First-principles data

HLE17 run on AlCu2BS4 (space group #82), (001) plane strained biaxially by +0.8% finished: theoretical electronic band gap = 3.08 eV
DFT-HSE06 run on yttrium oxyfluoride (space group #14) finished: cell volume per atom = 14.2 Å^3/atom [experimental value: YOF (R-3m): volume 13.10 Å³/atom (diffraction)]
rev-vdW-DF2 run on TaSnSe2 (space group P-6m2), -2.25% uniaxial strain along [1-100] finished: min. optical phonon freq. at Γ (imag. as negative) = 27.53 cm^-1
DFT-PBEsol run on ZrNH (space group #216) finished: cell volume per atom = 10.3 Å^3/atom
mTASK run on Cu3Sn4 (space group C2/m) finished: DOS near EF (about ±0.2 eV) = 0.324 states/eV per atom
DFT-r2SCAN run on Pb2HfGeO8 (space group #44) finished: theoretical electronic band gap = 0.76 eV
DFT-HSE06 run on mercuric sulfate (space group #31) finished: theoretical smallest valence-to-conduction band gap at the same k-point = 3.707 eV
DFT-PBEsol run on LiGaSTe (space group Cc) (remark: doubtful) finished: me* = 0.27 m_e
N12 run on InSc2CdN (space group #123) (remark: without LO-TO splitting) finished: top zone-centre optical mode = 396 cm^-1
DFT-r2SCAN run on Na3TeF (space group #221) finished: ε(0) = 9.3
DFT-HSE06 run on K3TeF (space group #221) finished: theoretical electronic band gap = 3.29 eV
DFT-HSE06 run on Mo4Ta (space group #166) finished: cell volume per atom = 15.8 Å^3/atom